First-principles data

C18H12N4 in P-1, 1.5 GPa
functional: SCC-DFTB+LJ (tight binding)
remark: doubtful
directional harmonic mean hole mass ⟨1/m_h*⟩⁻¹: 1.849 mₑ

Y-Cu-Ga compound Y2Cu2Ga in Cmmm
functional: BLYP
computed E_gap: 0.0 eV

CsMnC3N3 in Fm-3m, -2.25% uniaxial strain along [111]
functional: PET-OMat-S (machine-learned potential)
cell volume per atom: 16 A^3/atom

Fe-Rh-Zn-Sn compound FeRh4ZnSn2 in P4/mmm
functional: MACE-MPA-0 (machine-learned potential)
remark: not the ground state; without LO-TO splitting
maximum zone-center phonon frequency (no LO-TO splitting): 209 cm⁻¹

V-Mn-Al compound VMnAl2 in P4/mmm, +1.5% biaxial strain parallel to (001)
functional: PBEsol+SOC
magnetization M: 0.5 μB per atom

SbN9 in R-3, 2 GPa
functional: MS1
median of the optical transition energies: 5.832 eV

IrB in Cmcm
functional: HSE06
cell volume per atom: 11 A^3/atom

zirconium hafnium tin selenide Zr2HfSn2Se10 in P3m1
functional: r2SCAN+rVV10
directional harmonic mean hole mass ⟨1/m_h*⟩⁻¹: 0.312 mₑ

Mn-Ru-Ga compound MnRu2Ga in R-3m, -0.75% biaxial strain parallel to (10-10)
functional: HSE06
computed E_gap: 0.0 eV

cubic perovskite BaNbO3 in Pm-3m, at 3 GPa
functional: PET-MAD-S 1.6 (machine-learned potential)
cell volume per atom: 14 A^3/atom
experiment: BaNbO3 (Pm-3m) at ambient pressure: volume 13.18 Å³/atom (diffraction)

In-Pt-Au compound In3PtAu2 in P4/mmm, fixed Mg3PtAu2 cell
functional: r²SCAN
average DOS within approximately ±0.2 eV of the Fermi level: 0.256 states/eV per atom

Pt-Ni-Sn compound PtNi2Sn4 in R-3m
functional: PBEsol+DMFT
max. long-lived d moment (PM state): 0.041 μ_B
largest instantaneous d-electron local moment: 0.958 μ_B
quasiparticle mass enhancement: 1.112